DFT results

CoPdNiSi6 (Imm2); r²SCAN; cell parameter a 3.827 Å; unit cell dimension b 5.585 Å; unit-cell parameter c 11.49 Å; theoretical density 5.309 g/cm3; mean nearest-neighbor separation 2.326 Å
In2GaN3 (Cm); PBEsol; cell parameter a 12.61 Å; unit cell dimension b 3.404 Å; unit-cell parameter c 8.108 Å; theoretical density 6.740 g/cm3; mean nearest-neighbor separation 2.032 Å; interaxial angle β in the conventional cell 104.8 °
SnC2Si9 (P3), +1% biaxial strain in the (0001) plane; PBE; cell parameter a 6.391 Å; unit-cell parameter c 6.031 Å; theoretical density 3.078 g/cm3; mean nearest-neighbor separation 2.030 Å; shortest Si–neighbor distance in the first coordination shell 1.917 Å; maximum first-shell bond length around silicon 2.418 Å
ordered Ga0.25In0.25Al0.5N (P4/mmm), under an applied pressure of 4 GPa; PBEsol; cell parameter a 3.023 Å; unit-cell parameter c 8.481 Å; theoretical density 6.312 g/cm3; mean nearest-neighbor separation 2.030 Å; shortest N–neighbor distance in the first coordination shell 1.993 Å; maximum first-shell bond length around nitrogen 2.247 Å
WReS4 (P-6m2), under an applied pressure of 2 GPa; rev-vdW-DF2; cell parameter a 3.144 Å; unit-cell parameter c 11.97 Å; theoretical density 8.072 g/cm3; mean nearest-neighbor separation 2.407 Å
Sb (Pm-3m); PBEsol; cell parameter a 3.068 Å; theoretical density 7.003 g/cm3; mean nearest-neighbor separation 3.068 Å; shortest interatomic distance involving Sb 3.068 Å [measured: a = 3.16 Å (diffraction); Sb (grey, R-3m): density 6.68 g/cm³ (293 K)]
ordered In0.5GaAl0.5O3 (R3), R3 ordering, 46% unlike pairs; PBEsol; cell parameter a 5.089 Å; unit-cell parameter c 13.48 Å; theoretical density 6.218 g/cm3; mean nearest-neighbor separation 1.935 Å
Dy3Co6Si2 (Im-3m); PBE; cell parameter a 8.712 Å
In2Al3NP4 (Cm), ε_biax = -1% in the (010) plane; PBEsol; cell parameter a 12.77 Å; unit cell dimension b 3.815 Å; unit-cell parameter c 9.361 Å; theoretical density 3.804 g/cm3; mean nearest-neighbor separation 2.253 Å; shortest N–neighbor distance in the first coordination shell 2.061 Å
Sn3Bi2 (Pn-3m), uniaxially strained by +4.5% along [111]; PBE; cell parameter a 7.327 Å; theoretical density 6.555 g/cm3; mean nearest-neighbor separation 3.168 Å; shortest Bi–neighbor distance in the first coordination shell 3.165 Å; maximum first-shell bond length around bismuth 3.187 Å; mean strain normal to the load axis -2.213 %
In2GaN2As (P3m1), +2% uniaxial strain along [0001]; PBE; cell parameter a 3.685 Å; unit-cell parameter c 18.91 Å; theoretical density 6.007 g/cm3; mean nearest-neighbor separation 2.212 Å; shortest Ga–neighbor distance in the first coordination shell 1.964 Å; maximum first-shell bond length around gallium 2.198 Å
AgH4GaO4 (P2/m), under an applied pressure of 3 GPa; PBE+D3(BJ); cell parameter a 4.363 Å; unit cell dimension b 3.127 Å; unit-cell parameter c 6.279 Å; theoretical density 4.771 g/cm3; mean nearest-neighbor separation 1.220 Å; shortest O–neighbor distance in the first coordination shell 0.971 Å
TaMoS4, sheet, uniaxially strained in-plane by +1%, normal to a shortest lattice vector; PBEsol; cell parameter a 3.224 Å; unit cell dimension b 5.663 Å; mean nearest-neighbor separation 2.416 Å; thickness between the outermost atoms 3.106 Å; shortest S–neighbor distance in the first coordination shell 2.409 Å; maximum first-shell bond length around sulfur 2.458 Å
1T-PtS2; rev-vdW-DF2; cell parameter a 3.587 Å; unit-cell parameter c 4.882 Å; theoretical density 7.913 g/cm3; mean nearest-neighbor separation 2.404 Å; shortest Pt–neighbor distance in the first coordination shell 2.404 Å; maximum first-shell bond length around platinum 2.404 Å [measured: a = 3.54, c = 5.02 Å (CdI2 type (C6)), density 7.66 g/cm³ (298 K)]
HfNbN2 (P-6m2); PBE; cell parameter a 3.050 Å; unit-cell parameter c 5.560 Å; theoretical density 11.10 g/cm3; mean nearest-neighbor separation 2.229 Å
LaScHf2O7 (C2), C2 ordering, 100% unlike pairs; PBEsol; cell parameter a 6.901 Å; unit cell dimension b 9.141 Å; unit-cell parameter c 5.449 Å; theoretical density 6.361 g/cm3; mean nearest-neighbor separation 2.006 Å
Zr6RhCo6In16 (Fm-3m); PBE; cell parameter a 13.08 Å
MgGd2TiO6 (P21/c); PBE+U; cell parameter a 5.397 Å; unit cell dimension b 5.662 Å; unit-cell parameter c 9.438 Å; interaxial angle β in the conventional cell 124.7 °
WTeO6 (R-3), ε_biax = +3% in the (0001) plane; PBE; cell parameter a 5.326 Å; unit-cell parameter c 13.07 Å; theoretical density 6.319 g/cm3; mean nearest-neighbor separation 1.920 Å; shortest W–neighbor distance in the first coordination shell 1.919 Å; maximum first-shell bond length around tungsten 1.919 Å
FePtNi6 (Pmm2), ε_biax = -1% in the (010) plane; PBEsol; cell parameter a 4.037 Å; unit cell dimension b 5.087 Å; unit-cell parameter c 4.303 Å; theoretical density 11.33 g/cm3; mean nearest-neighbor separation 2.471 Å; shortest Ni–neighbor distance in the first coordination shell 2.460 Å
Fe2PtPd (Cmmm), under an applied pressure of 4 GPa; PBEsol; cell parameter a 5.329 Å; unit cell dimension b 7.405 Å; unit-cell parameter c 2.663 Å; theoretical density 13.06 g/cm3; mean nearest-neighbor separation 2.641 Å; shortest Fe–neighbor distance in the first coordination shell 2.641 Å
Cu2CoSn (Fm-3m), at 2 GPa; r²SCAN (remark: doubtful: the run may have ended in a false, metastable or unconverged electronic or spin state); cell parameter a 5.995 Å; theoretical density 9.396 g/cm3; mean nearest-neighbor separation 2.596 Å; shortest Cu–neighbor distance in the first coordination shell 2.596 Å; maximum first-shell bond length around copper 2.596 Å [measured: Cu2CoSn (Heusler, Fm-3m) at ambient pressure: a = 5.982 Å]
InI, sheet; PBEsol; cell parameter a 4.781 Å; mean nearest-neighbor separation 3.167 Å; thickness between the outermost atoms 3.467 Å
ordered WS1.75Se0.25 (P3m1), ε_biax = -0.5% in the (0001) plane; PBE+D3(BJ); cell parameter a 3.153 Å; unit-cell parameter c 24.47 Å; theoretical density 8.188 g/cm3; mean nearest-neighbor separation 2.416 Å; shortest W–neighbor distance in the first coordination shell 2.400 Å; maximum first-shell bond length around tungsten 2.522 Å
PbGeSSe (Pmc21), ε_biax = -1% in the (010) plane; PBEsol; cell parameter a 3.976 Å; unit cell dimension b 4.212 Å; unit-cell parameter c 11.12 Å; theoretical density 6.973 g/cm3; mean nearest-neighbor separation 2.524 Å; shortest Pb–neighbor distance in the first coordination shell 2.828 Å
Hf4AgZnAl6 (C2/m); PBEsol; cell parameter a 8.957 Å; unit cell dimension b 5.272 Å; unit-cell parameter c 9.137 Å; theoretical density 8.584 g/cm3; mean nearest-neighbor separation 2.744 Å; interaxial angle β in the conventional cell 109.8 °
Pd3Ni3GeSi2 (Pm), uniaxially strained by -3% along [100]; PBEsol; cell parameter a 6.023 Å; unit cell dimension b 3.461 Å; unit-cell parameter c 6.181 Å; theoretical density 9.094 g/cm3; mean nearest-neighbor separation 2.332 Å; shortest Ni–neighbor distance in the first coordination shell 2.272 Å
MgZn2S2Se (P3m1); PBE; cell parameter a 3.966 Å; unit-cell parameter c 9.807 Å; theoretical density 3.707 g/cm3; mean nearest-neighbor separation 2.410 Å
Hf3VAlSi3 (Pm); PBEsol; cell parameter a 5.200 Å; unit cell dimension b 3.720 Å; unit-cell parameter c 6.720 Å; theoretical density 8.915 g/cm3; mean nearest-neighbor separation 2.534 Å; interaxial angle β in the conventional cell 91.48 °
W4Ag (Fmmm), +1.2% biaxial strain in the (001) plane; PBE; cell parameter a 3.218 Å; unit cell dimension b 4.527 Å; unit-cell parameter c 22.89 Å; theoretical density 16.79 g/cm3; mean nearest-neighbor separation 2.735 Å; shortest Ag–neighbor distance in the first coordination shell 2.777 Å
Bi2FeAlO6 (R3), ε_biax = -1% in the (0001) plane; PBEsol (remark: not the ground state); cell parameter a 5.433 Å; unit-cell parameter c 13.69 Å; theoretical density 8.498 g/cm3; mean nearest-neighbor separation 1.995 Å; shortest Bi–neighbor distance in the first coordination shell 2.301 Å; maximum first-shell bond length around bismuth 2.443 Å
InGa5P3As3 (P3m1), under an applied pressure of 3 GPa; PBE; cell parameter a 3.975 Å; unit-cell parameter c 19.50 Å; theoretical density 4.862 g/cm3; mean nearest-neighbor separation 2.398 Å; shortest As–neighbor distance in the first coordination shell 2.441 Å; maximum first-shell bond length around arsenic 2.623 Å